Relaxed structures from a DFT study of Mn on In's site in InN (P63mc)

They can include metastable forms and reference structures, such as a clean host or a free molecule. Learned potentials proposed many of the starting structures, and made any amorphous part.

A periodic cell (In35MnN36, charge +1, net moment 3 μB), relaxed in HSE06 with forces of up to 0.29 eV/Å left:
72
Lattice="10.6423 0 0 5.3212 9.2165 0 0 0 11.4437" pbc="T T T"
In 8.859 5.116 0.004
In 12.427 5.102 0.004
In 10.655 8.197 0
N 10.638 2.093 1.886
N 3.547 2.05 2.145
N 7.097 2.057 2.15
N 7.091 8.189 2.146
N 14.2 8.2 2.149
N 5.315 5.116 2.163
N 8.853 5.135 2.161
N 12.421 5.13 2.158
N 10.646 8.197 2.166
In 1.769 1.024 2.779
In 8.872 1.034 2.793
In 10.633 4.12 2.799
In 5.323 1.027 2.851
In 3.544 4.095 2.862
In 7.089 4.102 2.864
In 5.323 7.163 2.856
In 8.87 7.179 2.858
In 12.421 7.178 2.857
N 1.765 1.034 4.954
N 5.331 1.035 5.025
N 8.893 1.038 4.966
N 3.545 4.095 5.032
N 7.106 4.098 5.034
N 10.648 4.092 4.971
N 5.328 7.173 5.025
N 8.875 7.172 5.029
N 12.43 7.172 5.03
In 3.541 2.043 5.705
In 7.116 2.047 5.71
In 10.654 2.058 5.691
In 5.325 5.121 5.707
In 8.886 5.12 5.714
In 12.41 5.12 5.714
In 7.1 8.207 5.701
In 10.652 8.2 5.711
In 14.202 8.21 5.705
N 3.534 2.026 7.894
N 7.125 2.03 7.903
N 10.658 2.045 7.852
N 5.318 5.107 7.876
N 8.892 5.103 7.903
N 12.393 5.105 7.907
N 7.099 8.195 7.883
N 10.649 8.189 7.882
N 14.196 8.207 7.896
In 1.754 1.017 8.594
In 5.328 1.018 8.566
In 8.916 1.035 8.582
In 3.544 4.086 8.562
In 7.096 4.093 8.563
In 10.641 4.053 8.612
In 5.326 7.155 8.559
In 8.877 7.165 8.566
In 12.419 7.167 8.568
N 5.343 1.036 10.747
N 3.54 4.087 10.733
N 7.1 4.104 10.732
N 5.334 7.149 10.728
N 8.885 7.17 10.741
N 12.439 7.173 10.748
N 1.592 1.078 10.816
N 9.094 1.135 10.83
N 10.618 3.898 10.871
In 3.526 2.053 11.43
In 7.134 2.081 11.438
Mn 10.656 2.057 11.434
In 5.319 5.108 11.437
In 7.087 8.181 11.428
In 14.243 8.193 11.437

A periodic cell (In35MnN36, charge +4), relaxed in HSE06 with forces of up to 0.17 eV/Å left:
72
Lattice="10.6423 0 0 5.3212 9.2165 0 0 0 11.4437" pbc="T T T"
Mn 10.649 2.045 0.005
In 3.597 2.11 0.013
In 7.085 2.102 0.009
In 8.804 5.13 0.017
In 12.493 5.13 0.012
In 7.069 8.125 0.018
In 10.653 8.196 0.012
In 14.233 8.153 0.009
N 10.646 2.046 1.7
N 3.546 2.051 2.141
N 7.1 2.055 2.143
N 8.865 5.117 2.145
N 12.421 5.112 2.14
N 7.092 8.188 2.146
N 14.201 8.188 2.142
N 5.321 5.117 2.155
N 10.646 8.191 2.168
In 1.849 0.978 2.834
In 8.79 0.976 2.839
In 10.641 4.181 2.836
In 5.324 1.01 2.871
In 3.557 4.099 2.883
In 7.087 4.101 2.884
In 5.323 7.155 2.882
In 8.884 7.175 2.873
In 12.408 7.173 2.87
N 1.774 1.03 4.971
N 5.33 1.033 5.028
N 8.882 1.03 4.972
N 3.551 4.096 5.035
N 7.106 4.097 5.037
N 10.648 4.092 4.973
N 5.33 7.177 5.035
N 8.873 7.17 5.031
N 12.43 7.17 5.028
In 3.555 2.052 5.711
In 7.103 2.053 5.716
In 10.649 2.05 5.65
In 5.328 5.124 5.713
In 8.874 5.124 5.713
In 12.425 5.124 5.71
In 7.101 8.194 5.712
In 10.652 8.197 5.717
In 14.2 8.195 5.715
N 10.645 2.047 7.824
N 3.535 2.034 7.91
N 7.117 2.035 7.914
N 5.324 5.117 7.881
N 8.891 5.109 7.914
N 12.401 5.111 7.909
N 7.099 8.211 7.913
N 10.646 8.19 7.885
N 14.193 8.213 7.912
In 1.746 1.042 8.494
In 8.904 1.041 8.513
In 3.555 4.098 8.539
In 7.092 4.097 8.544
In 10.648 4.059 8.495
In 5.323 7.16 8.545
In 5.327 1.01 8.559
In 8.883 7.173 8.56
In 12.41 7.175 8.559
N 5.333 1.03 10.748
N 3.549 4.096 10.716
N 7.106 4.095 10.72
N 5.326 7.17 10.721
N 8.877 7.172 10.746
N 12.431 7.172 10.747
N 9.219 1.231 10.884
N 1.413 1.252 10.885
N 10.659 3.658 10.881
In 5.329 5.121 11.439

A periodic cell (In35MnN36, charge +4), relaxed in HSE06 with forces of up to 0.23 eV/Å left:
72
Lattice="10.6423 0 0 5.3212 9.2165 0 0 0 11.4437" pbc="T T T"
In 3.565 2.095 0.007
In 5.328 5.123 0.004
In 8.816 5.119 0.01
In 12.473 5.113 0.012
In 7.068 8.15 0.006
In 10.656 8.199 0.013
In 14.238 8.174 -0.001
N 10.653 2.055 1.765
N 3.55 2.054 2.15
N 7.101 2.059 2.145
N 8.861 5.123 2.146
N 7.096 8.185 2.144
N 14.203 8.189 2.144
N 5.321 5.118 2.168
N 12.425 5.117 2.152
N 10.648 8.193 2.175
In 1.812 0.996 2.794
In 8.824 0.995 2.808
In 10.639 4.142 2.794
In 5.322 1.018 2.859
In 3.554 4.098 2.869
In 7.091 4.103 2.867
In 5.327 7.159 2.862
In 8.88 7.172 2.858
In 12.414 7.169 2.857
N 1.766 1.033 4.953
N 5.33 1.035 5.028
N 8.888 1.033 4.961
N 3.547 4.094 5.036
N 7.109 4.096 5.036
N 10.648 4.084 4.956
N 5.33 7.178 5.03
N 8.87 7.168 5.03
N 12.432 7.167 5.028
In 3.547 2.045 5.715
In 7.118 2.047 5.723
In 10.652 2.052 5.678
In 5.332 5.127 5.71
In 8.894 5.119 5.721
In 12.415 5.121 5.718
In 7.106 8.216 5.719
In 10.661 8.204 5.718
In 14.202 8.212 5.721
N 10.642 2.041 7.831
N 3.527 2.028 7.905
N 7.118 2.031 7.912
N 5.323 5.115 7.869
N 8.894 5.107 7.909
N 12.394 5.105 7.907
N 7.099 8.214 7.906
N 10.648 8.19 7.877
N 14.193 8.213 7.908
In 1.731 1.042 8.557
In 5.319 1.013 8.568
In 8.906 1.04 8.557
In 10.642 4.041 8.556
In 3.55 4.091 8.55
In 7.086 4.095 8.555
In 5.32 7.151 8.556
In 8.877 7.168 8.566
In 12.41 7.164 8.568
N 5.33 1.031 10.749
N 3.552 4.095 10.718
N 7.098 4.1 10.72
N 5.33 7.164 10.721
N 8.879 7.173 10.743
N 12.431 7.17 10.749
N 1.481 1.224 10.86
N 9.164 1.198 10.875
N 10.669 3.738 10.851
In 7.104 2.093 11.442
Mn 10.649 2.052 11.438

A periodic cell (In35MnN36, net moment 2 μB), relaxed in HSE06 with forces of up to 0.21 eV/Å left:
72
Lattice="10.6423 0 0 5.3212 9.2165 0 0 0 11.4437" pbc="T T T"
In 12.417 5.105 0.001
N 10.644 2.094 1.881
N 3.548 2.05 2.143
N 7.102 2.058 2.149
N 7.09 8.188 2.143
N 14.204 8.201 2.148
N 5.316 5.115 2.16
N 8.852 5.137 2.158
N 12.423 5.132 2.157
N 10.647 8.197 2.163
In 1.769 1.023 2.779
In 5.325 1.028 2.85
In 8.878 1.037 2.794
In 10.634 4.117 2.792
In 3.544 4.094 2.863
In 7.091 4.103 2.868
In 5.324 7.16 2.86
In 8.869 7.181 2.858
In 12.423 7.181 2.856
N 1.763 1.033 4.955
N 5.33 1.035 5.024
N 8.892 1.037 4.969
N 3.542 4.095 5.031
N 7.103 4.098 5.035
N 10.646 4.092 4.965
N 5.325 7.169 5.026
N 8.874 7.171 5.027
N 12.429 7.172 5.028
In 3.54 2.043 5.705
In 7.115 2.048 5.712
In 10.654 2.06 5.689
In 5.322 5.119 5.713
In 8.884 5.119 5.712
In 12.408 5.118 5.715
In 7.098 8.205 5.699
In 10.651 8.199 5.711
In 14.202 8.208 5.708
N 3.534 2.024 7.895
N 7.127 2.032 7.905
N 10.661 2.049 7.853
N 5.318 5.106 7.882
N 8.891 5.106 7.9
N 12.394 5.108 7.907
N 7.099 8.196 7.881
N 10.65 8.191 7.882
N 14.2 8.209 7.899
In 1.755 1.014 8.597
In 5.33 1.017 8.569
In 8.918 1.037 8.586
In 3.541 4.084 8.562
In 7.098 4.094 8.565
In 10.639 4.06 8.615
In 5.328 7.155 8.561
In 8.878 7.166 8.566
In 12.419 7.169 8.57
N 5.344 1.036 10.749
N 3.53 4.083 10.734
N 7.099 4.103 10.736
N 5.332 7.144 10.732
N 8.882 7.17 10.741
N 12.439 7.176 10.749
N 1.589 1.062 10.821
N 9.105 1.135 10.832
N 10.607 3.909 10.874
In 3.525 2.047 11.427
In 7.139 2.076 11.436
Mn 10.666 2.06 11.431
In 5.312 5.102 11.434
In 8.864 5.118 11.443
In 7.088 8.182 11.423
In 10.655 8.197 11.44
In 14.242 8.197 11.434

A periodic cell (In35MnN36, net moment 4 μB), relaxed in HSE06 with forces of up to 0.16 eV/Å left:
72
Lattice="10.6423 0 0 5.3212 9.2165 0 0 0 11.4437" pbc="T T T"
N 10.697 2.073 2.033
N 7.122 2.05 2.145
N 14.208 8.208 2.144
N 3.567 2.046 2.158
N 5.321 5.117 2.163
N 8.872 5.124 2.16
N 12.426 5.13 2.156
N 7.105 8.184 2.162
N 10.654 8.194 2.163
In 1.774 1.03 2.818
In 5.343 1.028 2.845
In 8.922 1.05 2.81
In 7.102 4.099 2.849
In 10.652 4.086 2.82
In 5.33 7.168 2.85
In 12.434 7.177 2.844
In 3.547 4.092 2.855
In 8.878 7.168 2.856
N 1.788 1.025 4.997
N 5.336 1.032 5.02
N 8.892 1.035 4.989
N 3.55 4.095 5.03
N 7.105 4.101 5.021
N 10.652 4.102 4.997
N 5.332 7.172 5.022
N 8.881 7.172 5.028
N 12.432 7.173 5.02
In 3.552 2.043 5.717
In 7.116 2.051 5.703
In 10.665 2.058 5.692
In 5.326 5.122 5.708
In 8.885 5.121 5.711
In 12.415 5.123 5.716
In 7.106 8.204 5.711
In 10.656 8.198 5.71
In 14.203 8.207 5.702
N 3.53 2.031 7.899
N 7.098 2.043 7.881
N 10.648 2.047 7.85
N 5.309 5.112 7.879
N 8.87 5.112 7.887
N 12.394 5.11 7.898
N 7.092 8.193 7.887
N 10.643 8.19 7.883
N 14.188 8.195 7.881
In 1.743 1.021 8.607
In 5.319 1.022 8.571
In 8.889 1.034 8.556
In 3.535 4.088 8.571
In 7.088 4.097 8.565
In 10.626 4.066 8.607
In 5.319 7.161 8.566
In 8.867 7.165 8.57
In 12.414 7.164 8.572
N 5.333 1.035 10.75
N 9.004 1.106 10.733
N 3.529 4.085 10.742
N 7.086 4.107 10.736
N 5.327 7.156 10.736
N 8.877 7.173 10.744
N 12.433 7.171 10.749
N 1.657 1.042 10.8
N 10.598 3.981 10.796
In 3.513 2.039 11.438
Mn 10.63 2.041 11.425
In 7.135 2.067 11.42
In 5.306 5.111 11.435
In 8.866 5.116 11.436
In 12.391 5.093 11.436
In 7.091 8.191 11.438
In 10.651 8.196 11.438
In 14.226 8.218 11.42

A periodic cell (In35MnN36, charge +2, net moment 2 μB), relaxed in DD-RSH-CAM:
72
Lattice="10.6423 0 0 5.3212 9.2165 0 0 0 11.4437" pbc="T T T"
In 3.561 2.094 0.01
In 7.099 2.09 0.007
In 8.849 5.112 0.002
In 12.459 5.106 0.006
In 7.078 8.175 0.004
In 10.648 8.195 0.008
In 14.226 8.174 0.006
N 10.646 2.041 1.938
N 3.557 2.052 2.157
N 7.09 2.054 2.155
N 5.325 5.119 2.162
N 8.864 5.121 2.152
N 12.429 5.119 2.154
N 7.098 8.182 2.154
N 10.647 8.19 2.17
N 14.195 8.181 2.156
In 1.804 1.006 2.804
In 8.843 1.007 2.805
In 10.644 4.124 2.805
In 5.324 1.018 2.866
In 3.558 4.099 2.869
In 7.092 4.099 2.868
In 5.325 7.16 2.866
In 8.876 7.168 2.863
In 12.416 7.167 2.865
N 1.772 1.032 4.969
N 5.329 1.03 5.034
N 8.884 1.031 4.97
N 3.553 4.098 5.034
N 7.108 4.098 5.034
N 10.65 4.089 4.971
N 5.331 7.177 5.032
N 8.874 7.17 5.033
N 12.428 7.17 5.034
In 3.547 2.048 5.706
In 7.111 2.049 5.707
In 10.648 2.05 5.67
In 5.33 5.124 5.712
In 8.884 5.119 5.708
In 12.417 5.118 5.706
In 7.102 8.204 5.707
In 10.65 8.196 5.716
In 14.199 8.203 5.707
N 10.641 2.043 7.837
N 3.533 2.037 7.897
N 7.108 2.036 7.899
N 5.323 5.117 7.88
N 8.885 5.11 7.9
N 12.403 5.109 7.897
N 7.098 8.207 7.899
N 10.644 8.19 7.889
N 14.19 8.204 7.897
In 1.746 1.04 8.546
In 8.895 1.036 8.548
In 10.644 4.059 8.544
In 5.322 1.019 8.561
In 3.552 4.096 8.557
In 7.094 4.095 8.558
In 5.323 7.164 8.558
In 8.874 7.168 8.566
In 12.414 7.167 8.562
N 5.327 1.03 10.747
N 3.564 4.104 10.729
N 7.101 4.103 10.73
N 5.33 7.169 10.731
N 8.875 7.171 10.747
N 12.426 7.168 10.747
N 1.632 1.127 10.809
N 9.02 1.113 10.81
N 10.659 3.921 10.798
Mn 10.646 2.049 11.431
In 5.333 5.127 11.439

A periodic cell (In35MnN36, charge +1, net moment 3 μB), relaxed in DD-RSH-CAM with forces of up to 0.23 eV/Å left:
72
Lattice="10.6423 0 0 5.3212 9.2165 0 0 0 11.4437" pbc="T T T"
In 12.425 5.106 0.001
N 10.638 2.077 1.962
N 3.552 2.051 2.147
N 7.093 8.182 2.146
N 7.091 2.06 2.155
N 5.314 5.117 2.164
N 8.851 5.133 2.158
N 12.421 5.127 2.158
N 10.646 8.195 2.165
N 14.199 8.195 2.153
In 1.785 1.014 2.785
In 8.858 1.028 2.805
In 10.631 4.122 2.802
In 5.322 1.026 2.853
In 3.543 4.094 2.863
In 7.09 4.106 2.869
In 5.325 7.165 2.86
In 8.869 7.175 2.857
In 12.42 7.174 2.856
N 1.77 1.033 4.96
N 5.331 1.033 5.026
N 8.89 1.036 4.978
N 3.548 4.097 5.032
N 7.103 4.102 5.036
N 10.648 4.094 4.976
N 5.329 7.171 5.027
N 8.879 7.173 5.027
N 12.431 7.173 5.029
In 3.545 2.046 5.705
In 7.112 2.052 5.708
In 10.658 2.058 5.69
In 5.324 5.122 5.714
In 8.884 5.122 5.71
In 12.413 5.119 5.712
In 7.102 8.203 5.699
In 10.653 8.198 5.712
In 14.203 8.205 5.705
N 3.541 2.028 7.89
N 7.118 2.036 7.898
N 10.66 2.043 7.858
N 5.317 5.11 7.883
N 8.884 5.106 7.895
N 12.397 5.109 7.902
N 7.099 8.19 7.877
N 10.65 8.189 7.882
N 14.197 8.204 7.893
In 1.768 1.011 8.595
In 5.33 1.017 8.565
In 8.906 1.034 8.564
In 3.543 4.085 8.562
In 7.095 4.096 8.565
In 10.638 4.065 8.598
In 5.328 7.159 8.561
In 8.877 7.165 8.563
In 12.419 7.169 8.568
N 5.346 1.031 10.746
N 3.54 4.084 10.737
N 7.095 4.107 10.738
N 5.335 7.155 10.735
N 8.889 7.168 10.739
N 12.437 7.173 10.748
N 1.669 1.043 10.796
N 9.016 1.11 10.81
N 10.614 3.972 10.838
In 3.532 2.044 11.426
In 7.111 2.086 11.442
Mn 10.66 2.059 11.431
In 5.315 5.113 11.435
In 8.862 5.123 11.438
In 7.102 8.188 11.42
In 10.655 8.195 11.44
In 14.234 8.185 11.439

A periodic cell (In35MnN36, charge +4), relaxed in DD-RSH-CAM with forces of up to 0.25 eV/Å left:
72
Lattice="10.6423 0 0 5.3212 9.2165 0 0 0 11.4437" pbc="T T T"
Mn 10.651 2.043 0.009
In 3.596 2.113 0.013
In 7.087 2.105 0.009
In 8.804 5.128 0.016
In 12.492 5.128 0.011
In 7.067 8.125 0.018
In 10.653 8.196 0.011
In 14.234 8.154 0.009
N 10.647 2.046 1.684
N 3.547 2.052 2.142
N 7.099 2.056 2.143
N 8.864 5.117 2.145
N 12.422 5.112 2.141
N 7.092 8.188 2.147
N 14.201 8.188 2.143
N 5.321 5.118 2.156
N 10.646 8.192 2.167
In 1.849 0.978 2.831
In 8.79 0.976 2.836
In 10.641 4.181 2.832
In 5.324 1.01 2.869
In 3.557 4.1 2.883
In 7.087 4.102 2.884
In 5.323 7.156 2.882
In 8.884 7.175 2.872
In 12.408 7.173 2.869
N 1.774 1.03 4.97
N 5.33 1.033 5.028
N 8.883 1.031 4.972
N 3.551 4.097 5.036
N 7.106 4.098 5.039
N 10.648 4.092 4.973
N 5.33 7.177 5.037
N 8.873 7.171 5.031
N 12.431 7.17 5.028
In 10.649 2.05 5.648
In 3.554 2.052 5.71
In 7.104 2.053 5.715
In 5.328 5.124 5.714
In 8.874 5.125 5.712
In 12.425 5.124 5.709
In 7.101 8.194 5.711
In 10.652 8.197 5.715
In 14.2 8.195 5.714
N 10.644 2.047 7.821
N 3.534 2.034 7.911
N 7.117 2.034 7.915
N 5.323 5.116 7.881
N 8.891 5.109 7.915
N 12.399 5.11 7.91
N 7.099 8.211 7.913
N 10.645 8.19 7.884
N 14.192 8.213 7.913
In 1.744 1.043 8.496
In 8.906 1.042 8.515
In 3.554 4.097 8.539
In 7.093 4.097 8.544
In 10.647 4.057 8.498
In 5.323 7.16 8.545
In 5.326 1.009 8.56
In 8.883 7.173 8.561
In 12.409 7.175 8.559
N 5.334 1.03 10.748
N 3.55 4.098 10.716
N 7.105 4.096 10.719
N 5.326 7.169 10.72
N 8.877 7.173 10.746
N 12.431 7.172 10.747
N 9.235 1.241 10.891
N 1.399 1.26 10.892
N 10.659 3.638 10.889
In 5.33 5.12 11.438

A periodic cell (In35MnN36, charge +4), relaxed in DD-RSH-CAM:
72
Lattice="10.6423 0 0 5.3212 9.2165 0 0 0 11.4437" pbc="T T T"
In 3.568 2.099 0.016
In 7.096 2.09 0.01
In 8.852 5.113 0.006
In 12.467 5.111 0.01
In 7.081 8.178 0.005
In 10.654 8.197 0.006
In 14.224 8.171 0.005
N 10.646 2.041 1.953
N 3.559 2.051 2.163
N 7.09 2.051 2.157
N 5.329 5.12 2.167
N 8.865 5.119 2.156
N 12.431 5.119 2.159
N 7.098 8.183 2.157
N 10.647 8.188 2.169
N 14.196 8.181 2.155
In 1.806 1.008 2.801
In 8.844 1.007 2.799
In 10.648 4.124 2.801
In 8.876 7.165 2.847
In 5.325 1.017 2.854
In 3.559 4.096 2.861
In 7.093 4.094 2.859
In 5.325 7.16 2.855
In 12.419 7.165 2.851
N 1.768 1.03 4.971
N 5.324 1.025 5.03
N 8.882 1.028 4.971
N 3.552 4.094 5.031
N 7.104 4.093 5.032
N 10.649 4.085 4.972
N 5.325 7.169 5.027
N 8.868 7.163 5.025
N 12.422 7.162 5.025
In 3.552 2.049 5.704
In 7.11 2.043 5.696
In 10.649 2.05 5.676
In 5.334 5.126 5.713
In 8.886 5.118 5.697
In 12.423 5.122 5.706
In 7.107 8.213 5.703
In 10.653 8.2 5.701
In 14.2 8.212 5.704
N 10.639 2.043 7.842
N 3.531 2.038 7.889
N 7.117 2.034 7.889
N 5.327 5.121 7.877
N 8.893 5.111 7.892
N 12.399 5.109 7.89
N 7.1 8.214 7.89
N 10.65 8.193 7.876
N 14.188 8.209 7.887
In 1.74 1.044 8.566
In 5.303 1.027 8.576
In 8.896 1.032 8.571
In 3.541 4.094 8.57
In 7.076 4.091 8.577
In 10.648 4.052 8.563
In 5.312 7.163 8.572
In 8.851 7.166 8.584
In 12.417 7.157 8.573
N 5.327 1.034 10.743
N 3.569 4.107 10.729
N 7.104 4.106 10.728
N 5.333 7.171 10.729
N 8.878 7.174 10.742
N 12.427 7.167 10.744
N 1.644 1.123 10.814
N 9.012 1.111 10.812
N 10.66 3.932 10.805
Mn 10.649 2.052 11.435
In 5.336 5.13 11.441

A periodic cell (In35MnN36, net moment 2 μB), relaxed in DD-RSH-CAM with forces of up to 0.20 eV/Å left:
72
Lattice="10.6423 0 0 5.3212 9.2165 0 0 0 11.4437" pbc="T T T"
In 7.116 2.088 0.001
In 12.424 5.106 0.001
In 10.654 8.195 -0.001
N 10.643 2.075 1.951
N 3.554 2.051 2.149
N 7.094 2.059 2.155
N 5.314 5.117 2.162
N 8.854 5.133 2.161
N 12.423 5.129 2.157
N 7.096 8.182 2.153
N 10.648 8.196 2.166
N 14.198 8.195 2.155
In 1.788 1.012 2.787
In 8.86 1.026 2.802
In 10.634 4.12 2.798
In 5.324 1.025 2.855
In 3.545 4.095 2.861
In 7.089 4.106 2.862
In 5.324 7.161 2.856
In 8.873 7.174 2.86
In 12.42 7.173 2.86
N 1.767 1.031 4.959
N 5.329 1.032 5.028
N 8.891 1.037 4.974
N 3.544 4.094 5.032
N 7.102 4.099 5.032
N 10.646 4.09 4.972
N 5.327 7.171 5.025
N 8.876 7.173 5.03
N 12.429 7.173 5.032
In 3.542 2.042 5.706
In 7.114 2.049 5.707
In 10.657 2.056 5.691
In 5.322 5.121 5.711
In 8.883 5.12 5.708
In 12.409 5.118 5.71
In 7.099 8.204 5.703
In 10.652 8.198 5.715
In 14.202 8.207 5.706
N 3.54 2.03 7.891
N 7.121 2.037 7.897
N 10.662 2.05 7.858
N 5.316 5.11 7.88
N 8.885 5.109 7.893
N 12.398 5.111 7.901
N 7.099 8.194 7.881
N 10.651 8.191 7.887
N 14.198 8.208 7.895
In 1.764 1.014 8.592
In 5.331 1.02 8.565
In 8.911 1.039 8.563
In 3.542 4.086 8.563
In 7.095 4.096 8.562
In 10.638 4.068 8.597
In 5.327 7.158 8.561
In 8.876 7.165 8.565
In 12.422 7.169 8.568
N 5.347 1.032 10.746
N 3.538 4.084 10.735
N 7.091 4.106 10.732
N 5.332 7.153 10.732
N 8.885 7.168 10.74
N 12.437 7.176 10.749
N 1.666 1.041 10.797
N 9.022 1.111 10.809
N 10.612 3.973 10.837
In 3.535 2.046 11.43
Mn 10.665 2.059 11.425
In 5.315 5.113 11.436
In 8.857 5.121 11.442
In 7.096 8.181 11.429
In 14.238 8.187 11.442

A periodic cell (In35MnN36, net moment 4 μB), relaxed in DD-RSH-CAM with forces of up to 0.21 eV/Å left:
72
Lattice="10.6423 0 0 5.3212 9.2165 0 0 0 11.4437" pbc="T T T"
N 10.64 2.042 2.069
N 3.546 2.042 2.152
N 7.101 2.047 2.159
N 5.318 5.113 2.158
N 8.866 5.121 2.156
N 12.414 5.118 2.153
N 7.096 8.183 2.156
N 10.646 8.192 2.159
N 14.194 8.192 2.159
In 1.75 1.027 2.817
In 5.322 1.024 2.845
In 8.891 1.032 2.835
In 3.542 4.09 2.845
In 7.096 4.098 2.85
In 10.637 4.069 2.816
In 5.325 7.162 2.848
In 8.871 7.167 2.847
In 12.418 7.165 2.845
N 1.779 1.028 4.999
N 5.332 1.032 5.021
N 8.883 1.03 5.013
N 3.551 4.096 5.02
N 7.105 4.098 5.023
N 10.65 4.097 4.999
N 5.329 7.173 5.021
N 8.878 7.172 5.021
N 12.43 7.172 5.021
In 3.549 2.046 5.707
In 7.111 2.049 5.712
In 10.657 2.056 5.701
In 5.327 5.122 5.703
In 8.884 5.122 5.707
In 12.416 5.121 5.707
In 7.104 8.203 5.705
In 10.653 8.198 5.705
In 14.2 8.203 5.711
N 3.545 2.038 7.886
N 7.111 2.041 7.894
N 10.655 2.053 7.863
N 5.32 5.115 7.875
N 8.877 5.117 7.881
N 12.411 5.118 7.886
N 7.098 8.196 7.88
N 10.648 8.192 7.88
N 14.196 8.204 7.893
In 1.763 1.025 8.595
In 5.326 1.024 8.569
In 8.904 1.04 8.576
In 3.545 4.092 8.565
In 7.098 4.099 8.565
In 10.642 4.084 8.601
In 5.328 7.164 8.564
In 8.871 7.168 8.567
In 12.422 7.169 8.569
N 5.342 1.039 10.748
N 3.545 4.093 10.736
N 7.1 4.11 10.735
N 5.337 7.161 10.735
N 8.883 7.176 10.74
N 12.438 7.178 10.747
N 1.679 1.05 10.768
N 8.995 1.09 10.78
N 10.624 4.004 10.768
In 3.518 2.047 11.427
Mn 10.625 2.04 11.438
In 7.127 2.079 11.44
In 5.32 5.117 11.432
In 8.887 5.116 11.428
In 12.401 5.097 11.426
In 7.099 8.205 11.428
In 10.654 8.198 11.435
In 14.23 8.199 11.439

A periodic cell (In35MnN36, charge +2, atomic moments summing to 1.9 μB), relaxed in r2SCAN with forces of up to 0.16 eV/Å left:
72
Lattice="10.6423 0 0 5.3212 9.2165 0 0 0 11.4437" pbc="T T T"
In 3.544 2.084 0
In 7.114 2.083 -0.001
In 10.65 8.197 0.006
N 10.645 2.045 1.831
N 3.551 2.051 2.149
N 7.096 2.053 2.149
N 8.867 5.117 2.147
N 12.424 5.115 2.147
N 7.096 8.188 2.148
N 14.198 8.188 2.148
N 5.324 5.12 2.164
N 10.647 8.191 2.168
In 1.788 1.015 2.795
In 8.855 1.014 2.799
In 10.644 4.108 2.797
In 5.324 1.02 2.86
In 3.554 4.097 2.868
In 7.094 4.098 2.868
In 5.325 7.165 2.866
In 8.875 7.168 2.859
In 12.416 7.167 2.859
N 1.769 1.034 4.959
N 5.329 1.033 5.03
N 8.888 1.033 4.962
N 3.55 4.096 5.035
N 7.11 4.097 5.036
N 10.65 4.085 4.962
N 5.331 7.179 5.033
N 8.872 7.169 5.03
N 12.431 7.169 5.03
In 3.544 2.046 5.71
In 7.114 2.047 5.712
In 10.65 2.051 5.678
In 5.33 5.125 5.707
In 8.889 5.118 5.713
In 12.413 5.117 5.712
In 7.104 8.209 5.711
In 10.651 8.197 5.711
In 14.199 8.208 5.711
N 10.643 2.043 7.838
N 3.528 2.032 7.904
N 7.117 2.031 7.907
N 5.323 5.116 7.876
N 8.893 5.105 7.908
N 12.396 5.106 7.905
N 7.098 8.214 7.905
N 10.644 8.189 7.882
N 14.191 8.212 7.903
In 1.739 1.044 8.578
In 5.322 1.016 8.562
In 8.906 1.04 8.577
In 10.645 4.049 8.578
In 3.552 4.095 8.555
In 7.093 4.095 8.557
In 5.323 7.162 8.556
In 8.875 7.169 8.564
In 12.413 7.169 8.562
N 5.328 1.033 10.746
N 3.559 4.1 10.725
N 7.103 4.1 10.726
N 5.33 7.171 10.726
N 8.875 7.17 10.744
N 12.429 7.167 10.746
N 1.53 1.185 10.85
N 9.119 1.169 10.85
N 10.658 3.804 10.843
Mn 10.644 2.049 11.441
In 5.331 5.125 11.441
In 8.858 5.102 11.441
In 12.445 5.098 11.442
In 7.074 8.189 11.442
In 14.228 8.189 11.442
